| crystal | symmetry | case | observed | theory | remark | highest zone-center phonon [cm-1] |
|---|---|---|---|---|---|---|
| hcp iron | - | biaxial ε_∥ = -0.75%, (11-20) plane | - | DFT-r2SCAN | without LO-TO splitting | 352 |
| orthorhombic HfSi3CGe3 | #25 | - | - | DFT-PBEsol | without LO-TO splitting | 697 |
| orthorhombic Sn7C | #25 | uniaxial [001] strain of +0.75% | - | SevenNet-l3i5 (machine-learned potential) | without LO-TO splitting | 411 |
| tetragonal Zr4HfRu | #123 | - | - | DFT-PBEsol | without LO-TO splitting | 221 |
| Mg2AgAu4 | I4/mmm | - | - | DFT-HSE06 | without LO-TO splitting | 245 |
| Ag2CuZn | P4mm | - | - | DFT-HSE06 | without LO-TO splitting | 182 |
| tetragonal MgNi2In | #123 | - | - | DFT-PBEsol | without LO-TO splitting | 300 |
| orthorhombic Ba2ScO3 | #71 | - | - | DFT-r2SCAN | without LO-TO splitting | 456 |
| orthorhombic molybdenum diboride | #59 | - | - | BEEF-vdW | without LO-TO splitting | 751 |
| trigonal MgZrTeO6 | #149 | - | - | DFT-r2SCAN | without LO-TO splitting | 674 |
| monoclinic BaGe2Br6 | #12 | - | - | rVV10 | without LO-TO splitting | 157 |
| rhombohedral AgBiSTe | #160 | - | - | DFT-PBEsol | without LO-TO splitting | 180 |
| Be6S5O | P31m | +1.6% biaxial strain in the (0001) plane, other dimensions held | - | r²SCAN+D3(BJ) | without LO-TO splitting | 664 |
| monoclinic BiSbTe5 | #8 | uniaxial [010] strain of -3% | - | PET-MAD-S 1.6+D3(BJ) (machine-learned potential) | without LO-TO splitting | 186 |
| tetragonal YAgO | #129 | - | - | DFT-HSE06 | without LO-TO splitting | 542 |
| YTiB4 | P6/mmm | - | - | DFT-HSE06 | without LO-TO splitting | 824 |
| rhombohedral Zn2Ga2O5 | #160 | - | - | DFT-r2SCAN | without LO-TO splitting | 685 |
| hexagonal CdScAu2Si2 | #187 | - | - | DFT-PBEsol | without LO-TO splitting | 339 |
| orthorhombic Rb2TlNO4 | #44 | - | - | DFT-PBEsol | without LO-TO splitting | 893 |
| cubic Nb3CrC4 | #221 | biaxial ε_∥ = -2%, (001) plane | - | DFT-r2SCAN | without LO-TO splitting | 665 |
| NiAlGe | F-43m | at 4 GPa | - | N12 | without LO-TO splitting | 312 |
| tetragonal K2CdO2 | #139 | - | - | DFT-PBEsol | without LO-TO splitting | 631 |
| cubic Rb2LiInF6 | #225 | - | - | N12 | without LO-TO splitting | 488 |
| orthorhombic InGa3P2Sb2 | #38 | - | - | DFT-PBEsol | without LO-TO splitting | 320 |
| Li2MgGeTe4 | I-4 | - | - | DFT-PBEsol | without LO-TO splitting | 341 |
| orthorhombic lanthanum tantalate | - | biaxial ε_∥ = -1.5%, (100) plane | unstrained LaTaO4 (P21/c): highest zone-centre phonon = 832 cm⁻¹ (polycrystal, 97.5% dense, infrared reflectivity fit) | DFT-HSE06 | without LO-TO splitting | 857 |
| trigonal Cu3O | #162 | - | - | HISS | without LO-TO splitting | 458 |
| rhombohedral Ga2AlIn2Sb5 | #160 | - | - | DFT-PBEsol | without LO-TO splitting | 311 |
| tetragonal TaAu | #123 | - | - | SevenNet-l3i5 (machine-learned potential) | without LO-TO splitting | 145 |
| tetragonal bismuth oxytelluride | #139 | +1.6% equibiaxial strain in (110), other strain components zero | - | DFT-r2SCAN | without LO-TO splitting | 388 |
| orthorhombic La2AuGe | #38 | - | - | PET-OMat-S (machine-learned potential) | without LO-TO splitting | 139 |
| rhombohedral aluminium chloride | #148 | pressurized to 1.5 GPa | - | rVV10 | without LO-TO splitting | 427 |